Simulation summary

Formula	Symmetry	System	Functional	Remark	Average volume per atom [A^3/atom]	experimental value
As3P	P-3m1	-	LDA	doubtful: it relaxed to a cell whose proportions differ from the given one's by over 8%	21.3	-
monoclinic PbGe₂Te₃	Cm, No. 8	+2% biaxial strain in the (001) plane	SevenNet-0 (machine-learned potential)	-	31.0	-
hexagonal TlYSSe	P6̄m2, No. 187	-1.2% uniaxial strain along [0001]	WC	-	26.1	-
wurtzite GaN	-	-	PBEsol	-	11.4	volume = 11.52 Å³/atom (diffraction)
GaBr2I	C2/m	at 4 GPa	r2SCAN+D3(BJ)	-	30.1	-
tetragonal Zn₃Pt	I4/mmm, No. 139	-	optB86b-vdW	-	14.2	-
monoclinic MoBa₃O₆	C2/m, No. 12	+2% biaxial strain in the (010) plane	PET-MAD-S 1.6 (machine-learned potential)	-	17.2	-
Hf6O	P-31m	-	PET-OMAD-S (machine-learned potential)	-	19.0	-
orthorhombic BiZnI	Cmcm, No. 63	-	LDA	-	33.5	-
MgTe	R3m	+1% biaxial strain in the (0001) plane	PBEsol	-	33.7	unstrained MgTe (P63mc): volume = 33.00 Å³/atom (diffraction)
CaSr3S4	P4/mmm	-	HSE06	-	26.5	-
tetragonal V₈Mo₃Nb	P4̄m2, No. 115	-	PET-OMat-S (machine-learned potential)	-	14.6	-
orthorhombic InBiSb₂Te₆	Imm2, No. 44	-	r2SCAN	-	32.4	-
D019 AlTi₃	-	-	HISS	-	16.3	volume = 16.72 Å³/atom (300 K, diffraction)
rhombohedral ZnHg₂MgSe₄	R3m, No. 160	+1.6% uniaxial strain along [0001]	r2SCAN+SOC	-	26.9	-
trigonal Ga₂Pd₂LuBa	P3̄m1, No. 164	-	PET-MAD-S 1.6 (machine-learned potential)	-	22.8	-